r2SCAN gives GdHO in R-3m a density of 7.26 g/cc, a decomposition energy (negative if stable) of 12 meV atom⁻¹ and a cohesive energy of the solid of 5.46 eV/atom. r2SCANh predicts that Mg4TiSiO8 in Pmn2_1, no. 31 has a computed minimum vertical gap between the valence and conduction bands of 6.24 eV, a density of 3.35 g/cc and a decomposition energy (negative if stable) of 45 meV atom⁻¹. HSE06 predicts that anti-Ruddlesden-Popper Sr4P2O has an E_form of -1.65 eV/atom. r2SCAN predicts that Hf2VN3 in Immm, no. 71 has a compression modulus of 260 GPa. PBE gives Sc2Mg7Ti2Ni3 in P4/mmm, no. 123 an atomic volume of 19.3 Å³ per atom. r2SCAN gives AcNb4O6 in P4/mmm an E_form of -2.68 eV/atom. PBE predicts that wurtzite-derived zinc antimony nitride has a net spin moment of 0.00 μ_B/atom. r2SCAN predicts that GdPt in Cmcm, no. 63 has a compression modulus of 107 GPa. Experimentally, Cu3AsSe4 (I-42m) has a formation enthalpy of -146.3 kJ/mol (powder, 298 K, EMF). r2SCAN gives famatinite-type Cu3AsSe4 an E_form of -0.19 eV/atom. r2SCAN predicts that ZrCo4Pt in F-43m, no. 216 has a density of 11.04 g/cc, a decomposition energy (negative if stable) of 80 meV atom⁻¹, a cohesive energy of the solid of 5.37 eV/atom and a DOS at the Fermi level of 1.18 per eV per atom. r2SCANh gives Ra2YNbO6 in Fm-3m, no. 225 a computed band gap Eg of 4.34 eV. HSE06 predicts that NaMgVO4 in Cmcm, no. 63 has a computed band gap Eg of 5.28 eV. PBE gives H6Si5O7 in C2, no. 5 an E_form of -1.60 eV/atom. r2SCAN predicts that half-Heusler VCoSn in F-43m has an atomic volume of 15.9 Å³ per atom. r2SCAN+D3 predicts that bromine in Fm-3m, no. 225 has an E_form of 0.68 eV/atom. HSE06 gives TlRu(SO4)2 in C2/m, no. 12 a net spin moment of 0.00 μ_B/atom.